Simulation summary

Within HSE06, NaLiH2S2 in C2 is found to have a calculated width of the largest electronic gap close to E$_{F}$ of 4.485 eV and a calculated E$_{gap}$ (HOMO-LUMO) of 4.485 eV.

A substitutional As impurity at the S site (site 3 of 7) in ZrSn$_{3}$S$_{7}$Se in P1, #1 (1 in 14) was studied in HSE06+D3(BJ), where its calculated width of the largest electronic gap close to E$_{F}$ equals 0.364 eV, its calculated E$_{gap}$ (HOMO-LUMO) equals 0.364 eV, its net spin magnetization integrated over the cell equals 1 μ_B and its largest single-site spin moment (m$_{max}$) equals 0.457 μ_B.

A substitutional Cd impurity at the Ge site in germanium(IV) selenide in I$\bar{4}$2d, #122 (1 in 16) was studied in DD-PBE0, where its calculated width of the largest electronic gap close to E$_{F}$ equals 1.958 eV. Experimentally, undoped GeSe2 (amorphous) has an optical gap of 2.2 eV (optical absorption).

Within r2SCAN, a neutral O vacancy (site 2 of 4) in Ba2In2O5 in Pmm2 (36-atom cell) is found to have a calculated width of the largest electronic gap close to E$_{F}$ of 0.763 eV and a calculated E$_{gap}$ (HOMO-LUMO) of 0.467 eV. In experiments on Ba2In2O5 (Ima2), the optical gap is 2.94 eV (at an unstated temperature, by diffuse reflectance spectroscopy, on a polycrystal).

A substitutional Bi impurity at the Ti site in K$_{2}$TiS$_{3}$ in C2/c, #15 (1 in 4) was studied in r2SCAN, where its calculated width of the largest electronic gap close to E$_{F}$ equals 1.050 eV and its calculated E$_{gap}$ (HOMO-LUMO) equals 0.000 eV.

A neutral missing P atom (next to 3 Ga and 1 In) in InGa$_{2}$P$_{3}$ in P2, #3 (24-atom cell) was studied in HSE06, where its calculated width of the largest electronic gap close to E$_{F}$ equals 0.538 eV.

A neutral Te-on-Ge antisite in LaAgGeTe$_{3}$ in P2$_{1}$/m, #11 (24-atom cell) was studied in DD-RSH-CAM, where its calculated width of the largest electronic gap close to E$_{F}$ equals 0.702 eV and its calculated E$_{gap}$ (HOMO-LUMO) equals 0.702 eV.

A neutral missing O atom in AcCuTeO$_{6}$ in P312, #149 (27-atom cell) was studied in HSE06, where its calculated width of the largest electronic gap close to E$_{F}$ equals 2.411 eV.

Sb substituting for Te in Cs2TeI4 in I4/mmm (1 in 4) was studied in optB88-vdW, where its calculated width of the largest electronic gap close to E$_{F}$ equals 0.701 eV and its calculated E$_{gap}$ (HOMO-LUMO) equals 0.701 eV.

A substitutional O impurity at the P site (site 5 of 6) in ordered Ga$_{0.375}$Al$_{0.625}$P in Amm2, #38 (1 in 16) was studied in r2SCAN, where its calculated width of the largest electronic gap close to E$_{F}$ equals 0.976 eV and its calculated E$_{gap}$ (HOMO-LUMO) equals 0.000 eV.

A neutral missing Hg atom (next to 1 Se and 3 Te) in Cd$_{2}$Hg$_{4}$Se$_{3}$Te$_{3}$ in Cm, #8 (36-atom cell) was studied in HSE06, where its calculated width of the largest electronic gap close to E$_{F}$ equals 0.470 eV and its calculated E$_{gap}$ (HOMO-LUMO) equals 0.000 eV.

A neutral missing Mg atom in Sr$_{2}$MgS$_{3}$ in P$\bar{3}$m1, #164 (24-atom cell) was studied in PBEsol (remark: doubtful: the moment doesn't fit the electron count, so bands are partly filled on this k-mesh), where its calculated width of the largest electronic gap close to E$_{F}$ equals 2.332 eV and its calculated E$_{gap}$ (HOMO-LUMO) equals 0.000 eV.

Within r2SCAN, a substitutional H impurity at the O site (site 1 of 3) in theta-aluminum(III) oxide (2.78% H) is found to have a calculated width of the largest electronic gap close to E$_{F}$ of 4.529 eV and a calculated E$_{gap}$ (HOMO-LUMO) of 0.991 eV. Experimentally, undoped Al2O3 (θ, C2/m) has a band gap of 7.4 eV.

ordered Ga$_{0.25}$Al$_{0.75}$N in Cc, #9 was studied in r²SCAN+D4, where its calculated width of the largest electronic gap close to E$_{F}$ equals 3.877 eV and its calculated E$_{gap}$ (HOMO-LUMO) equals 3.877 eV. As measured, Ga0.25Al0.75N (alloy, wurtzite, P63mc) has a band gap of 5.25 eV (film, 300 K, deep-UV photoluminescence).

Within r2SCAN, a neutral missing Se atom (5-fold site) in SrLaAgSe$_{3}$ in Cmcm, #63 (36-atom cell) is found to have a calculated width of the largest electronic gap close to E$_{F}$ of 1.034 eV and a calculated E$_{gap}$ (HOMO-LUMO) of 1.034 eV.

Within evGW0@r²SCAN, wurtzite beryllium monoxide is found to have a calculated width of the largest electronic gap close to E$_{F}$ of 10.81 eV and a calculated E$_{gap}$ (HOMO-LUMO) of 10.81 eV. Experimentally, BeO (P63mc) has a band gap of 10.6 eV.

Pb3SnTe4 in Cmmm was studied in r²SCAN+rVV10, where its calculated width of the largest electronic gap close to E$_{F}$ equals 0.552 eV and its calculated E$_{gap}$ (HOMO-LUMO) equals 0.552 eV.

A neutral N vacancy (site 3 of 4) in Mg3GeSi4N8 in C2 (32-atom cell) was studied in HSE06, where its calculated width of the largest electronic gap close to E$_{F}$ equals 1.568 eV and its calculated E$_{gap}$ (HOMO-LUMO) equals 0.000 eV.

Within HSE06, a neutral missing O atom (6-fold site) in Cd$_{6}$SnO$_{8}$ in Fm$\bar{3}$m, #225 (30-atom cell) is found to have a calculated width of the largest electronic gap close to E$_{F}$ of 0.266 eV and a calculated E$_{gap}$ (HOMO-LUMO) of 0.266 eV.

Sc substituting for Zr in ZrSn2O6 in P-31m (1 in 6) was studied in HSE06, where its calculated width of the largest electronic gap close to E$_{F}$ equals 4.633 eV, its calculated E$_{gap}$ (HOMO-LUMO) equals 0.157 eV, its net spin magnetization integrated over the cell equals 1 μ_B and its largest single-site spin moment (m$_{max}$) equals 0.101 μ_B.

Within HSE06, a substitutional I impurity at the Br site in Rb$_{2}$SeBr$_{4}$ in I4/mmm, #139 (1 in 16) is found to have a calculated width of the largest electronic gap close to E$_{F}$ of 2.848 eV and a calculated E$_{gap}$ (HOMO-LUMO) of 2.848 eV.

Sb on the Zn site in KZn2BO3Br2 in R32 (substitution level 1/14) was studied in r2SCAN, where its calculated width of the largest electronic gap close to E$_{F}$ equals 2.571 eV and its calculated E$_{gap}$ (HOMO-LUMO) equals 0.000 eV. In experiments on undoped KZn2BO3Br2 (R32), the optical gap is 5.93 eV (UV absorption).

Within r2SCAN, a substitutional Fe impurity at the Cu site in orthorhombic copper zinc silicon selenide (1 in 8) is found to have a calculated width of the largest electronic gap close to E$_{F}$ of 0.326 eV and a calculated E$_{gap}$ (HOMO-LUMO) of 0.172 eV. Experiment gives Cu2ZnSiSe4 (Pmn21) a band gap of 2.35 eV (roughly, a direct gap, at room temperature, by electrolyte electroreflectance, on a single crystal).

Within DD-RSH-CAM, a neutral Zn-on-Na antisite in post-perovskite NaZnF3 in Cmcm (30-atom cell) is found to have a calculated width of the largest electronic gap close to E$_{F}$ of 6.851 eV, a calculated E$_{gap}$ (HOMO-LUMO) of 2.827 eV, a net spin magnetization integrated over the cell of 1 μ_B and a largest single-site spin moment (m$_{max}$) of 0.425 μ_B.

Within HSE06, a substitutional Se impurity at the Mg site in karrooite (magnesium dititanate) (1 in 6) is found to have a calculated width of the largest electronic gap close to E$_{F}$ of 2.183 eV and a calculated E$_{gap}$ (HOMO-LUMO) of 2.137 eV. In the lab, undoped MgTi2O5 (Cmcm) shows a band gap of 3.6 eV (298 K).

Within DD-RSH-CAM, a substitutional P impurity at the N site (next to 2 Si) in ordered MgSn$_{0.5}$Si$_{0.5}$N$_{2}$ in P222$_{1}$, #17 (12.5% P) is found to have a calculated width of the largest electronic gap close to E$_{F}$ of 2.216 eV and a calculated E$_{gap}$ (HOMO-LUMO) of 2.216 eV.

Br substituting for F in SrHF in P4/nmm (1 in 8) was studied in HSE06, where its calculated width of the largest electronic gap close to E$_{F}$ equals 3.872 eV and its calculated E$_{gap}$ (HOMO-LUMO) equals 3.872 eV.

Within r²SCAN+D3(BJ), O substituting for F in K2PdF4 in P4/mmm (1 in 16) (remark: doubtful) is found to have a calculated width of the largest electronic gap close to E$_{F}$ of 0.942 eV.

A neutral missing Te atom (site 3 of 3) in ordered Mg$_{0.25}$Hg$_{0.75}$Te in Pmn2$_{1}$, #31 (32-atom cell) was studied in r2SCAN, where its calculated width of the largest electronic gap close to E$_{F}$ equals 0.854 eV and its calculated E$_{gap}$ (HOMO-LUMO) equals 0.854 eV.

Within DD-PBE0, a neutral F interstitial in Li$_{2}$HfBr$_{6}$ in P$\bar{3}$1m, #162 (27-atom cell) is found to have a calculated width of the largest electronic gap close to E$_{F}$ of 2.524 eV, a calculated E$_{gap}$ (HOMO-LUMO) of 2.385 eV, a net spin magnetization integrated over the cell of 1 μ_B and a largest single-site spin moment (m$_{max}$) of 0.463 μ_B.

Within PBEsol, a neutral missing Al atom (site 2 of 3) in ordered In$_{0.5}$Ga$_{0.125}$Al$_{0.375}$N in Cm, #8 (32-atom cell) (remark: doubtful: the cell, or its vacuum, may be too small for this result) is found to have a calculated width of the largest electronic gap close to E$_{F}$ of 0.588 eV and a calculated E$_{gap}$ (HOMO-LUMO) of 0.042 eV.

Within HSE06, a substitutional Ba impurity at the Cs site (8-fold site) in Cs$_{3}$CdH$_{5}$ in I4/mcm, #140 (1 in 24) is found to have a calculated width of the largest electronic gap close to E$_{F}$ of 3.452 eV and a calculated E$_{gap}$ (HOMO-LUMO) of 0.000 eV.